* NaRaF3 (I4/mcm): r²SCAN+rVV10 volume 15.6 Å³/atom
* Na2KBN2 (I4/mmm): r²SCAN volume 15.2 Å³/atom
* HgNa2SiTe4 (I-42m): r²SCAN+rVV10 volume 29.2 Å³/atom
* PbAu4 (I4/m): r²SCAN volume 19.9 Å³/atom
* CoW2B2 (Immm): r²SCAN volume 10.2 Å³/atom [expt.: volume = 10.26 Å³/atom (diffraction)]
* Li3PdPt2 (P-3m1): r²SCAN volume 13.6 Å³/atom
* KSCl5 (C2): HSE volume 28.8 Å³/atom
* CrMoP2 (Imm2): r²SCAN volume 13.6 Å³/atom
* LiYZnAl (F-43m): r²SCAN volume 19.7 Å³/atom
* SiSbH (Cmc21): HSE06+D3 volume 19.1 Å³/atom
* Al2InRbTe5 (Cm): r²SCAN+rVV10 volume 35.9 Å³/atom
* LiAgC2O6 (P-1): r²SCAN+D4 volume 10.1 Å³/atom